DFT results

compound  symmetry  system  method  remark  result  experimental value
Ni<sub>3</sub>ZnS<sub>4</sub>  P-43m, no. 215  -  PBEsol+SOC  -  computed band gap 0.00 eV  -
Al<sub>4</sub>NP<sub>2</sub>Sb  Pm, no. 6  -  r²SCAN  -  density of states within about 0.2 eV of the Fermi level 0.125 states/eV per atom  -
Ag<sub>2</sub>NaPS<sub>4</sub>  I-42m, no. 121  -  LDA  doubtful: it includes the strain energy of another functional's geometry  formation energy -0.50 eV per atom  -
C<sub>18</sub>H<sub>10</sub>Cl<sub>2</sub>O<sub>2</sub>S<sub>2</sub>  P-1, no. 2  -  rVV10  doubtful  mean electron effective mass 5.09 electron masses  -
IrCo<sub>3</sub>TaW  R3m, no. 160  -  HSE12  -  density of states within about 0.2 eV of the Fermi level 0.410 states/eV per atom  -
cesium hexafluorostannate  Fm-3m, no. 225  -  HSE  -  computed band gap 8.16 eV  -
1T-palladium ditelluride  -  -1.5% isotropic strain within the (10-10) plane  LDA  -  density of states within about 0.2 eV of the Fermi level 0.487 states/eV per atom; mean Fermi velocity 6.550 10⁵ m/s; energy relative to the unstrained cell 3.318 meV/atom; mean in-plane stress, positive in tension -1.565 GPa  -
Ga<sub>2</sub>Pt<sub>2</sub>ScIn  P-3m1, no. 164  at 5 gigapascals  WC  -  density of states within about 0.2 eV of the Fermi level 0.439 states/eV per atom  -
HfMo2Se8  P-3m1  -  MVS  -  hole mass (harmonic mean over directions) 0.578 m_e  -
Zn<sub>6</sub>CdSe<sub>7</sub>  R3m, no. 160  +0.75% isotropic strain within the (0001) plane  r²SCAN  -  volume 23.8 Å³ per atom  -
tin selenide  I4/mmm, no. 139  -  LDA  -  volume 26.4 Å³ per atom  SnSe (Fm-3m): volume = 27.27 Å³/atom (diffraction)
Sn<sub>2</sub>Cu<sub>2</sub>CeLa  P-6m2, no. 187  -  r²SCAN  doubtful  formation energy -0.64 eV per atom  -
full-Heusler AlCo<sub>2</sub>Mn  -  (001) plane strained biaxially by +1.5%, remaining dimensions unchanged  r²SCAN  -  density of states within about 0.2 eV of the Fermi level 0.781 states/eV per atom; mean Fermi velocity 2.645 10⁵ m/s; spin polarisation near the Fermi level -24.89 %; largest spin moment on one atom 3.199 μB  -
Bi<sub>2</sub>Ge<sub>2</sub>O<sub>7</sub>  Fd-3m, no. 227  -  r²SCANh  -  computed smallest direct gap 4.384 eV  -
In<sub>7</sub>PBi<sub>4</sub>Sb<sub>2</sub>  R3m, no. 160  -  LDA  doubtful: it includes the strain energy of another functional's geometry  formation energy -0.02 eV per atom  -
Ru<sub>7</sub>V<sub>6</sub>  R-3m, no. 166  uniaxially strained by +1.5% along [0001]  r²SCAN  -  mean transverse strain -0.520 %  -
Hg<sub>3</sub>MgS<sub>4</sub>  R3m, no. 160  -  MACE-MPA-0+D3(BJ) (machine-learned potential)  -  volume 25.1 Å³ per atom  -
C<sub>6</sub>H<sub>6</sub>N<sub>2</sub>O<sub>5</sub>  P2<sub>1</sub>/c, no. 14  at 1 gigapascals  r²SCAN+D3(BJ)  -  volume 9.2 Å³ per atom  C6H6N2O5 (P21/c) at ambient pressure: volume = 10.14 Å³/atom (150 K, diffraction)
Y<sub>4</sub>SrTe<sub>5</sub>  R-3m, no. 166  -  vdW-DF3-opt2  doubtful  density of states within about 0.2 eV of the Fermi level 0.438 states/eV per atom  -
CdSb<sub>2</sub>  P-3m1, no. 164  -  GGA-PBEsol  -  transverse speed of sound in a polycrystal 1.674 km/s; elastic Debye temperature 185.9 K  -
Al<sub>3</sub>CuLiNiY<sub>3</sub>  P-62c, no. 190  +1.6% isotropic strain within the (0001) plane  CHGNet 0.3.0 (machine-learned potential)  -  energy relative to the unstrained cell 1.750 meV/atom; mean in-plane stress, positive in tension 0.750 GPa  -
plutonium monosilicide  Fm-3m, no. 225  -  GGA-PBEsol  not the ground state  mean Fermi velocity 1.054 10⁵ m/s; spin polarisation near the Fermi level 65.75 %; largest spin moment on one atom 4.488 μB; energy relative to the Pnma structure 478.2 meV/atom  -
bronze-phase titanium dioxide  -  uniaxially strained by +1% along [100]  r²SCAN  -  mean electron effective mass 2.15 electron masses  unstrained TiO2 (anatase, I41/amd): electron mass = 1 m_e (approximate)
ZnMnSrP  P4/nmm, no. 129  -  HSE  -  net magnetic moment 1.16 μB per atom  -
Hf5Ta  P-62m  -  r²SCAN  -  volume 21.6 Å³ per atom  -
AlCr  Fd-3m, no. 227  (110) plane strained biaxially by +3%, remaining dimensions unchanged  evGW0@r²SCAN  -  computed band gap 0.82 eV  -
Ni<sub>4</sub>PdCo<sub>2</sub>  I4mm, no. 107  -  r²SCAN  -  net magnetic moment 0.99 μB per atom  -
CdHgZn2Te4  Pm  -  r²SCAN  -  lowest optical phonon at the zone centre (negative if imaginary) 22.83 cm⁻¹  -
Cu<sub>4</sub>CdCaO<sub>6</sub>  Pmm2, no. 25  -  MACE-MPA-0 (machine-learned potential)  -  formation energy -1.16 eV per atom  -
V5Al4  I4/mmm  -  optB88-vdW  doubtful: it includes the strain energy of another functional's geometry  formation energy -0.16 eV per atom  -
Mg<sub>8</sub>SeTe<sub>7</sub>  Pmm2, no. 25  -  MACE-MPA-0 (machine-learned potential)  -  bulk modulus 38 GPa  -
ZrCuAu<sub>2</sub>Te<sub>4</sub>  I-42m, no. 121  -  GGA-PBEsol  -  volume 29.5 Å³ per atom  -